Computed values

Compound & Symmetry & System & Theory & Remark & Result & experimental value \\
\hline
Ba$_{2}$ScTaO$_{6}$ & No. 123 & neutral oxygen vacancy (next to 2 Ta), supercell of 40 atoms & HISS & - & computed widest gap near the Fermi level 3.087 eV; computed gap between filled and empty levels 2.082 eV & undoped Ba2ScTaO6 (Fm-3m): band gap 4.66 eV (powder, diffuse reflectance) \\
Zr$_{3}$NiCu$_{2}$Al$_{3}$ & No. 157 & neutral copper-on-zirconium antisite defect, pure-element reservoirs, 27-atom supercell & DFT (LDA) & doubtful: it includes the strain energy of another functional's geometry & formation energy 2.5 eV & - \\